triclinic Sn4CaSrO10 (P1) | MACE-MPA-0 (machine-learned potential) | volume: 14.0 Å³/atom
MgIn2Se4 (R-3m) | r2SCAN+D3(BJ) | volume: 27.1 Å³/atom
Ni2AuAgIn4 (P2/m) | PET-OMat-S (machine-learned potential) | volume: 20.6 Å³/atom
tetragonal ZnMg2Se2Te (I-4m2) | HSE06 | volume: 27.4 Å³/atom
monoclinic Si4CSn3 (Cm) | BEEF-vdW | volume: 22.5 Å³/atom
orthorhombic C (Cmcm) | GGA-PBEsol | volume: 6.1 Å³/atom [experimental value: C (Fd-3m): volume = 5.67 Å³/atom (293 K, diffraction)]
cubic GeTiO3 (Pm-3m) | TM | volume: 11.6 Å³/atom
monoclinic C6H2F4O2 (P21/c) | rVV10 | volume: 10.4 Å³/atom
trigonal In3NP2 (P3m1) | GGA-PBEsol | volume: 21.9 Å³/atom
Cd2AuZn3 (R-3m) | SevenNet-l3i5 (machine-learned potential) | volume: 17.9 Å³/atom
hexagonal Ru2Ge (P-62m) | MACE-MPA-0 (machine-learned potential) | volume: 14.6 Å³/atom
orthorhombic MgCaSrPAs (Cmc21) | r²SCAN | volume: 26.0 Å³/atom
orthorhombic C2H2N2O (Pnma), pressure: 1 GPa | r2SCAN+D3(BJ) (remark: doubtful: it relaxed to a cell whose proportions differ from the given one's by over 8%) | volume: 10.1 Å³/atom
FeSi-type AlPt, -0.8% axial strain in the [001] direction | MEAM (force field) | volume: 14.5 Å³/atom
trigonal Nb3TiS4Se4 (P3m1), pressure: 6 GPa | HSE06+D3(BJ) | volume: 17.9 Å³/atom
PbHfS3 (R3c), -0.8% biaxial strain in the (0001) plane | PET-OMat-S (machine-learned potential) | volume: 24.2 Å³/atom [experimental value: unstrained PbHfS3 (Pnma): volume = 23.40 Å³/atom (diffraction)]
tetragonal Y2ZnGeN4 (I-42m) | B1WC | volume: 14.4 Å³/atom
orthorhombic CoV11 (Immm), -2.4% axial strain in the [001] direction | HSE06 | volume: 12.6 Å³/atom
triclinic C15H10O2 (P-1), pressure: 0.5 GPa | BEEF-vdW (remark: doubtful: the cell isn't fully relaxed) | volume: 10.0 Å³/atom [experimental value: C15H10O2 (P-1) at ambient pressure: volume = 9.78 Å³/atom (296 K, diffraction)]
Ag8Zr (I4/mmm) | r²SCAN | volume: 17.9 Å³/atom
PdTi7Ge4 (P-3m1) | GGA-PBEsol | volume: 15.2 Å³/atom
orthorhombic Mo3W2Ta3 (Imm2) | PET-MAD-S 1.6 (machine-learned potential) | volume: 16.6 Å³/atom
LiP3O8 (C2/m) | SCAN+rVV10 (remark: doubtful: it relaxed to a cell whose proportions differ from the given one's by over 8%) | volume: 10.2 Å³/atom
monoclinic SbAsTe3 (Pm), Pm configuration, 50% heteroatomic pairs | PET-OMat-S+D3(BJ) (machine-learned potential) | volume: 30.7 Å³/atom